{"compound": "ZnBaSb2O5", "space_group": "P-4", "method": "the learned potential PET-MAD, at its own relaxed structure and not DFT's", "volume after relaxation with a machine learning potential [Å³/atom]": 18.42, "E_f (MLIP energies, MLIP-relaxed geometries) [eV/atom]": -1.773, "MLIP energy above competing phases (MLIP-relaxed structures) [meV per atom]": 132}
{"compound": "AgGa intermetallic", "space_group": "Pm", "method": "the learned potential PET-MAD, at its own relaxed structure and not DFT's", "volume after relaxation with a machine learning potential [Å³/atom]": 18.89, "E_f (MLIP energies, MLIP-relaxed geometries) [eV/atom]": 0.076, "MLIP energy above competing phases (MLIP-relaxed structures) [meV per atom]": 83, "experiment": "AgGa (Pm-3m): volume = 15.94 Å³/atom (diffraction)"}
{"compound": "Zn2CuCoMgAs3", "space_group": "P1", "method": "the learned potential PET-OMATPES, at its own relaxed structure and not DFT's", "volume after relaxation with a machine learning potential [Å³/atom]": 16.35, "E_f (MLIP energies, MLIP-relaxed geometries) [eV/atom]": -0.228, "MLIP energy above competing phases (MLIP-relaxed structures) [meV per atom]": 113}
{"compound": "NiZn3", "space_group": "Fm-3m", "method": "the learned potential PET-OMATPES, at its own relaxed structure and not DFT's", "volume after relaxation with a machine learning potential [Å³/atom]": 12.60, "E_f (MLIP energies, MLIP-relaxed geometries) [eV/atom]": -0.136, "MLIP energy above competing phases (MLIP-relaxed structures) [meV per atom]": 63}
{"compound": "strontium cobalt scandium sulfide SrCoSc2S6", "space_group": "Cm", "method": "the learned potential PET-OMATPES, at its own relaxed structure and not DFT's", "volume after relaxation with a machine learning potential [Å³/atom]": 19.84, "E_f (MLIP energies, MLIP-relaxed geometries) [eV/atom]": -1.666, "MLIP energy above competing phases (MLIP-relaxed structures) [meV per atom]": 79}
{"compound": "PdLa2SiO6", "space_group": "P-1", "method": "the learned potential PET-MAD, at its own relaxed structure and not DFT's", "volume after relaxation with a machine learning potential [Å³/atom]": 15.46, "E_f (MLIP energies, MLIP-relaxed geometries) [eV/atom]": -2.893, "MLIP energy above competing phases (MLIP-relaxed structures) [meV per atom]": 114}
{"compound": "aluminum iridium oxide AlIrO3", "space_group": "R-3", "method": "the learned potential PET-MAD, at its own relaxed structure and not DFT's", "volume after relaxation with a machine learning potential [Å³/atom]": 9.86, "E_f (MLIP energies, MLIP-relaxed geometries) [eV/atom]": -1.777, "MLIP energy above competing phases (MLIP-relaxed structures) [meV per atom]": 301}
{"compound": "TiGe2N4", "space_group": "P4122", "method": "the learned potential PET-MAD, at its own relaxed structure and not DFT's", "volume after relaxation with a machine learning potential [Å³/atom]": 10.16, "E_f (MLIP energies, MLIP-relaxed geometries) [eV/atom]": -0.541, "MLIP energy above competing phases (MLIP-relaxed structures) [meV per atom]": 135}
{"compound": "tantalum germanide Ta2Ge", "space_group": "P4/nmm", "method": "the learned potential PET-MAD, at its own relaxed structure and not DFT's", "volume after relaxation with a machine learning potential [Å³/atom]": 16.95, "E_f (MLIP energies, MLIP-relaxed geometries) [eV/atom]": -0.281, "MLIP energy above competing phases (MLIP-relaxed structures) [meV per atom]": 103}
{"compound": "TaGa7 intermetallic", "space_group": "P4/mmm", "method": "the learned potential PET-MAD, at its own relaxed structure and not DFT's", "volume after relaxation with a machine learning potential [Å³/atom]": 18.75, "E_f (MLIP energies, MLIP-relaxed geometries) [eV/atom]": -0.045, "MLIP energy above competing phases (MLIP-relaxed structures) [meV per atom]": 74}
{"compound": "Nb3Cr2In intermetallic", "space_group": "P-1", "method": "the learned potential PET-OMATPES, at its own relaxed structure and not DFT's", "volume after relaxation with a machine learning potential [Å³/atom]": 16.63, "E_f (MLIP energies, MLIP-relaxed geometries) [eV/atom]": 0.038, "MLIP energy above competing phases (MLIP-relaxed structures) [meV per atom]": 82}
{"compound": "barium molybdenum oxide BaMo2O6", "space_group": "P-1", "method": "the learned potential PET-MAD, at its own relaxed structure and not DFT's", "volume after relaxation with a machine learning potential [Å³/atom]": 17.38, "E_f (MLIP energies, MLIP-relaxed geometries) [eV/atom]": -2.410, "MLIP energy above competing phases (MLIP-relaxed structures) [meV per atom]": 138}